r²SCAN gives tetragonal Zr₂Fe₂GeSb [I4̄2d] (AFM, alternating (001) planes) an electronic DOS in a window of about ±0.4 eV centered on the Fermi energy of 0.470 states/eV per atom, a maximum spin magnetic moment on a single atom of 1.922 μB and a relative energy vs. the run started from ferromagnetic order of 33.62 meV per Fe atom.
HSE gives tetragonal MgTaRu₂ [P4/mmm] a Debye temperature from elastic constants of 398.3 K.
EAM (force field) predicts that tetragonal Ta₆Mo [I4/mmm] has an atomic volume of 17.6 Å3/atom.
GGA-PBEsol predicts that cubic ordered SnAs₀.₇₅P₀.₂₅ [Pm3̄m] has a formation energy of -0.09 eV per atom.
LDA (VWN) predicts that MnAl [Pm-3m] (+0.8% biaxial strain in the (001) plane) has a magnetization M of 0.90 μB per atom.
GGA-PBEsol predicts that CsKCa2As2 [P4mm] has a directional harmonic mean hole mass ⟨1/m_h*⟩⁻¹ of 0.707 mₑ, a Hill shear modulus of 9.09 GPa, a Hill-averaged Young's modulus of 24.06 GPa, a single-crystal elastic constant C11 of 46.57 GPa and a single-crystal elastic constant C12 of 5.97 GPa.
r²SCAN predicts that In3PAsSb [Pm] (-1.2% uniaxial strain along [100]) has a cell parameter a of 7.501 Å, a cell length b of 4.394 Å, a lattice constant c of 10.73 Å, a density ρ of 5.370 g/cm³, a mean nearest-neighbour distance of 2.621 Å and a distance from antimony to the closest atom in its first coordination shell of 2.770 Å.
r2SCAN+SOC gives tetragonal Ta₂MnIn [P4/mmm] an electronic DOS in a window of about ±0.2 eV centered on the Fermi energy of 0.583 states/eV per atom.
r2SCAN+rVV10 gives HfSn2WSe8 [P3m1] a formation energy of -0.63 eV per atom.
GGA-PBEsol gives rhombohedral Na₂HgMnCl₆ [R3] (remark: doubtful) a lattice constant c of 17.70 Å.
PET-OMat-S (machine-learned potential) gives tetragonal Ti₂MnFe [P4/mmm] (P4/mmm-ordered, unlike-pair fraction 33%) a total-energy difference E − E(ordered Fm3̄m) of -2.878 meV atom⁻¹.
r²SCAN gives trigonal Mg₃SSe₂ [P3m1] an effective mass of electrons of 0.24 mₑ.
HSE gives Na2Li2TiS2O2 [C2/m] a computed band-gap energy of 1.08 eV.
BLYP predicts that tetragonal Ni₄CuAl₃ [P4/mmm] (remark: doubtful: it includes the strain energy of another functional's geometry) has a formation energy of -0.48 eV per atom.
r²SCAN predicts that triclinic CaMgZn₂Se₄ [P1] has a formation energy of -1.21 eV per atom.
HSE06+D3(BJ) gives monoclinic C₂I₄O₂Pt₂ [C2/c] (at 4 GPa) a computed direct gap E_g,dir of 2.288 eV and a directional harmonic mean hole mass ⟨1/m_h*⟩⁻¹ of 1.341 mₑ.
MACE-MPA-0 (machine-learned potential) predicts that cubic MnPtCoGe [F4̄3m] has a formation energy of -0.22 eV per atom.
r²SCAN gives monoclinic TiNi₃Si₂ [C2/m] a density ρ of 6.299 g/cm³, a mean nearest-neighbour distance of 2.283 Å, a cell parameter a of 14.89 Å, a cell length b of 3.591 Å, a lattice constant c of 8.765 Å and a conventional unit-cell parameter β of 109.0 °.
PET-OMat-S (machine-learned potential) predicts that rhombohedral Pt₃CuGe₆ [R3̄m] (remark: without LO-TO splitting) has a highest phonon wavenumber at q = 0 (without LO–TO splitting) of 246 1/cm.
r²SCAN gives tetragonal ordered Sn₀.₅Si₀.₅P [I4̄2d] an atomic volume of 21.7 Å3/atom.
r2SCAN+D3(BJ)-ATM predicts that triclinic C₁₀H₁₂Br₂CuN₄O₂ [P1̄] (at 4 GPa) has an atomic volume of 9.0 Å3/atom. Experiment gives C10H12Br2CuN4O2 (P-1) at ambient pressure a volume of 10.84 Å³/atom (123 K, diffraction).
PET-OMat-S (machine-learned potential) predicts that monoclinic Sr₃RuO₆ [C2/m] (-1.5% uniaxial strain parallel to [100]) has an E(ε) − E(0) of 1.417 meV atom⁻¹ and a σ_uniaxial (tensile > 0) of -2.012 GPa.
r2SCAN+rVV10 predicts that trigonal ordered ZrSe₁.₆Te₀.₄ [P3m1] has a formation energy of -1.47 eV per atom.
HSE predicts that Mn4As3 [C2/m] (remark: not the ground state) has a computed band-gap energy of 0.00 eV.